First-principles data

monoclinic Pb2SnO6 (C2/m) was studied in HSE06, where its calculated minimum direct energy gap equals 1.58 eV. Within r2SCAN, cubic Sc20Zr7N26 (Fm-3m) is found to have a total magnetic moment per atom of 0.00 μB per atom. WC-type VN was studied in r²SCAN, Reuss's bound at 300 K, where its BR (300 K, r2SCAN) equals 341.5 GPa. As measured, VN (Fm-3m) has a bulk modulus of 267.7 GPa (film, from elastic constants measured by line-focus acoustic microscopy). orthorhombic Ta2VRe2(110) (Cmcm) was studied in r2SCAN, where its γ_surf equals 3.49 J m⁻². Within r2SCAN, SrHf2N3 (P-3m1) is found to have a total magnetic moment per atom of 0.00 μB per atom. Within HSE06, orthorhombic Tl2CaSiO4 (C222_1) is found to have a calculated minimum direct energy gap of 3.71 eV and a calculated band gap in the presence of spin-orbit coupling of 3.32 eV. Si15C12N4 (I-43m) was studied in r2SCAN, where its bulk modulus K equals 216 GPa. Ba5Ta4O15 (P-3m1) was studied in r2SCAN, where its volume per atom equals 14.4 Å³ per atom. When it is measured, the volume is 14.29 Å³/atom (298 K, diffraction). AlSi3C3N (Pmn21) was studied in HSE06, where its calculated minimum direct energy gap equals 4.10 eV, its mass density equals 3.24 g/cc and its decomposition energy ΔEd (compound minus competing phases) equals 125 meV/atom. Within r2SCAN, trigonal OsBeGe(2-1-11) (P3_112) is found to have a γ_surf of 2.07 J m⁻². tetragonal CdSb2O4 (P4_2/mbc) was studied in r2SCAN, where its formation energy from the elements equals -1.37 eV/atom. Within r2SCAN, monoclinic W4MoReO16F2 (C2/m) is found to have a mass density of 6.59 g/cc, a decomposition energy ΔEd (compound minus competing phases) of 0 meV/atom, a cohesion energy of 6.08 eV/atom and an electronic DOS g(EF) of 0.21 per eV per atom. Within Boltzmann equation in PET-MAD, on a structure that the potential relaxed and DFT didn't, trigonal CaZnAl2SnP4 (P3m1) (temperature: 300) is found to have a MLIP-BTE ⟨κ_lat⟩ at 300 K of 12.00 W m-1 K-1, a MLIP-BTE lattice thermal conductivity κL in the best-conducting direction at 300 K of 15.79 W m-1 K-1, a Boltzmann-transport lattice thermal conductivity κl along the poorest-conducting direction at 300 K from a machine-learned force field of 4.42 W m-1 K-1, a κL anisotropy (max/min) at 300 K from the phonon BTE with an ML potential of 3.57, an isotropic average of κl at 300 K in the absence of isotopic disorder (MLFF-based Boltzmann transport calculation) of 12.35 W m-1 K-1 and an average phonon linewidth-to-frequency ratio at 300 K from the Boltzmann transport equation with a machine-learned interatomic potential of 0.99 %. Within r²SCANh, rhombohedral ordered HgZr0.125Ti0.875O3 (R3) is found to have a high-frequency dielectric constant ε∞ of 6.33, a frequency of the softest optical mode at the Brillouin-zone center of -16 1/cm and a top of the phonon spectrum at Γ with the LO–TO correction applied of 829 1/cm. orthorhombic ordered Ge0.5Si0.5O2 (Cmmm) (temperature: 300) was studied in HSE06, where its BTE-predicted c-direction phonon thermal conductivity κph at 300 K in HSE06 equals 70.03 W m-1 K-1. Within r²SCAN+rVV10, tetragonal LiAlSnS4 (I-4) is found to have a volume per atom of 22.8 Å³ per atom. Within r2SCAN, orthorhombic WRu2 (Pnma) is found to have a mass density of 14.95 g/cc, a cohesion energy of 6.83 eV/atom and an electronic DOS g(EF) of 1.104 per eV per atom. BaSnSeS2 (Pnma) was studied in r2SCAN, where its ε_elec from r2SCAN equals 8.11. monoclinic TlLaW2O8 (C2/c) was studied in r²SCAN+rVV10, where its bulk modulus K equals 100 GPa. Within r2SCAN, BaSiI (I-4) (temperature: 300) is found to have a maximum directional lattice thermal conductivity at 300 K from the Boltzmann transport equation with r2SCAN of 0.29 W m-1 K-1, a directionally averaged lattice thermal conductivity κl at 300 K for a monoisotopic composition (Peierls–Boltzmann equation, r2SCAN) of 0.27 W m-1 K-1, a 4ph scattering rate Γ_4ph normalised by the total rate for heat-carrying modes at 300 K (BTE with r2SCAN force constants) of 14.5 %, a phonon mean-free-path at a normalised accumulated thermal conductivity of 0.5 at 300 K (Peierls–Boltzmann equation, r²SCAN) of 6.1 nm, a lattice thermal conductivity along the a axis at 300 K from the Boltzmann transport equation with r2SCAN of 0.26 W m-1 K-1 and a lattice thermal cond. κ_latt ∥ b (T = 300 K, r2SCAN, Boltzmann eq.) of 0.26 W m-1 K-1. Sb2O2(SO4) (C2/c) (gap: G0W0) was studied in G0W0@r²SCAN, where its calculated Eg^dir (G0W0, no excitonic effects) equals 5.41 eV. double perovskite Tl2NiMnO6 was studied in r²SCANh, where its calculated minimum direct energy gap equals 1.61 eV, its mass density equals 9.50 g/cc and its decomposition energy ΔEd (compound minus competing phases) equals 30 meV/atom. rhombohedral ScAsSe3 (R3m) (temperature: 300) was studied in Boltzmann equation in r²SCAN+rVV10, where its average κL at 300 K (BTE, r2SCAN) equals 2.19 W m-1 K-1, its vdW-corrected r2SCAN phonon thermal conductivity κph in the direction of poorest heat conduction at 300 K equals 0.91 W m-1 K-1, its ratio of maximum to minimum directional lattice thermal conductivity at 300 K from the Boltzmann transport equation with the r2SCAN functional equals 3.14, its r2SCAN+vdW average phonon linewidth-to-frequency ratio at 300 K equals 4.8 % and its wave-like tunneling fraction of the lattice thermal conductivity at 300 K from the Boltzmann transport equation with r2SCAN equals 9.87 %. Within r²SCAN+U, rhombohedral KFe2SbO6 (R-3) is found to have a bulk modulus K of 62 GPa. LuYB2O6 (C2/m) was studied in r²SCAN0, where its calculated Eg equals 8.26 eV. Ba3GaN3 (R-3c) was studied in r2SCAN, where its calculated Eg equals 0.32 eV. cubic Li3Pt4Al (Im-3m) was studied in r2SCAN, where its formation energy from the elements equals -0.79 eV/atom. Within r²SCAN+rVV10, AgTe (Pbca) is found to have a formation energy from the elements of -0.05 eV/atom. monoclinic Ga3PTe3 (Pc) was studied in HSE06, where its calculated minimum direct energy gap equals 0.58 eV. tetragonal NiPd4O5 (P4_2/m) was studied in r²SCAN+U, where its volume per atom equals 12.2 Å³ per atom. Within r²SCAN+U with the gap of HSE06, with independent particles, columbite-type NiV2O6 is found to have an imaginary part of the film's refractive index at 193 nm of 1.43 and a film refractive index at 193 nm of 2.02. Within r²SCAN+rVV10, the (201) surface of Mg2Cu2SnGe (P-4m2) is found to have a γ_surf of 1.22 J m⁻².